Zn0.5Ni0.5Cr2O4 [No. 227], randomly mixed alloy / HSE / theoretical E_gap 3.81 eV
orthorhombic SrFe2OSe2 [No. 59] / r²SCAN / theoretical E_gap 0.60 eV
Ba0.25Sr0.75Cu2O2 [No. 141], randomly mixed alloy / HSE / theoretical E_gap 3.05 eV
CuGa(Te0.375Se0.625)2 [No. 122], randomly mixed alloy / HSE / theoretical E_gap 1.23 eV
orthorhombic Pb15TiO17 [No. 25] / r2SCAN+rVV10 / theoretical E_gap 1.53 eV
GeSn (Sn fraction 0.756) [No. 227], randomly mixed alloy / HSE / theoretical E_gap 0.00 eV
orthorhombic LaGaO3 [Pnma] / r²SCAN / theoretical E_gap 4.39 eV; vs measured: band gap = 4.4 eV (orthorhombic perovskite)
rhombohedral Ti4C3O [No. 166] / r²SCAN / theoretical E_gap 0.00 eV
rhombohedral Ba2SrWO6 [No. 148] / r²SCAN / theoretical E_gap 3.46 eV
Sr3Si0.625Ge0.375O [No. 62], randomly mixed alloy / HSE / theoretical E_gap 0.70 eV
Ni0.333Zn2.667V2O8 [No. 64], randomly mixed alloy / HSE / theoretical E_gap 4.22 eV
(Zn0.25Mg0.75)2PN3 [No. 36], randomly mixed alloy / HSE / theoretical E_gap 4.77 eV
MgZnTe (Mg fraction 0.636) [No. 186], randomly mixed alloy / HSE / theoretical E_gap 2.83 eV
GdV0.25Ga0.75O3 [No. 62], randomly mixed alloy / HSE / theoretical E_gap 2.96 eV
CuIn0.25Ga0.75Se2 [No. 122], randomly mixed alloy / HSE / theoretical E_gap 1.18 eV; vs measured: undoped CuIn0.25Ga0.75Se2 (alloy, chalcopyrite, I-42d): band gap = 1.46 eV
GaSeS (S fraction 0.896) [No. 194], randomly mixed alloy / HSE / theoretical E_gap 2.29 eV
rhombohedral CuGeAsTe [No. 160] / r2SCAN+rVV10 / theoretical E_gap 0.00 eV
Sr2Co0.5Ca0.5WO6 [No. 2], randomly mixed alloy / HSE / theoretical E_gap 3.57 eV
CdSn(As0.375P0.625)2 [No. 122], randomly mixed alloy / HSE / theoretical E_gap 0.89 eV
LaV0.75Co0.25O3 [No. 14], randomly mixed alloy / HSE / theoretical E_gap 1.85 eV
Zn0.625Mg0.375GeP2 [I-42d], random alloy / HSE / theoretical E_gap 2.01 eV
(Bi0.75In0.25)2Se3 [No. 166], randomly mixed alloy / HSE / theoretical E_gap 1.29 eV; vs measured: Bi1.5In0.5Se3 (alloy, R-3m): band gap = 0.6 eV (film, optical)
monoclinic dibarium magnesium disilicate / r²SCAN / theoretical E_gap 5.23 eV; vs measured: Ba2MgSi2O7 (phase not stated): band gap = 7.44 eV (approximate, host of Eu-doped phosphor, photoluminescence excitation)
GdTi0.625Ga0.375O3 [No. 62], randomly mixed alloy / HSE / theoretical E_gap 2.31 eV